Calculated properties

At the HSE06 level, Nb2C (P-3m1) (+0.8% (10-10) biaxial strain) (remark: without LO-TO splitting) shows a highest-frequency Γ mode without LO–TO splitting of 648 1/cm.
At the vdW-DF-cx level, LaCu2B2C (I4/mmm) shows a DOS near EF (about ±0.2 eV) of 0.404 states/eV per atom.
At the PBEsol level, Ag4TiS4 (I-42m) shows a ΔEf of -0.48 eV/atom.
At the optB88-vdW level, zircon-type HfSiO4 shows a V/N of 10.9 Å^3/atom. When HfSiO4 (I41/amd) is measured, the volume is 10.73 Å³/atom (diffraction).
At the DD-RSH-CAM level, Zn2SnSe4 (I-4) (at 1.5 GPa) shows a calculated band gap Eg of 2.08 eV.
At the HISS level, In4Bi (P-3m1) shows a V/N of 27.7 Å^3/atom.
At the r2SCAN level, CaIn2Sn2 (P-3m1) (fixed CaIn2Ge2 cell) shows a ρλ along the c-axis of 88.21 10⁻¹⁶ Ω m².
At the HSE06 level, HfTa2WC4 (Pmm2) shows a calculated band gap Eg of 0.00 eV.